cubic ZrO2 [Fm-3m] / RPBE / energy of formation: -3.14 eV/atom; vs experiment: ZrO2 (monoclinic, P21/c): formation enthalpy -1094.3 kJ/mol (298 K)
Y2C electride / B3LYP / calculated band gap: 0.40 eV; vs experiment: band gap 0 eV (metallic, no gap)
Sm-211 (BaSm2CuO5) / RPBE / electronic permittivity: 6.30
bütschliite K2Ca(CO3)2 / DFT (PBE) / isotropic shear modulus: 21.0 GPa / isotropic Young's modulus: 53.8 GPa / isotropic Poisson's ratio: 0.279 / elastic constant C11: 106 GPa / elastic constant C12: 32.0 GPa / elastic constant C13: 21.0 GPa
BaFeF4 [Cmc21] / r²SCAN+U / spin moment of Fe: 3.42 μB; vs experiment: ordered moment 4.1 μB (for Fe, 4.2 K)
monoclinic double perovskite Sr2YNbO6 / revPBE+D3 / lattice constant a: 5.804 Å / lattice constant b: 5.889 Å / lattice constant c: 10.067 Å / cell angle β: 125.00 degrees
rock-salt RbI [Fm-3m] / vdW-DF2 / energy of formation: -1.62 eV/atom; vs experiment: formation enthalpy -328 kJ/mol, or -1.7 eV/atom (298 K)
Sr2CuO2Cl2 [I4/mmm] / PBE+D3 / calculated band gap: 0.00 eV; vs experiment: optical gap 2.0 eV (roughly, at the peak of the charge-transfer exciton, at an unstated temperature, from the optical absorption spectrum)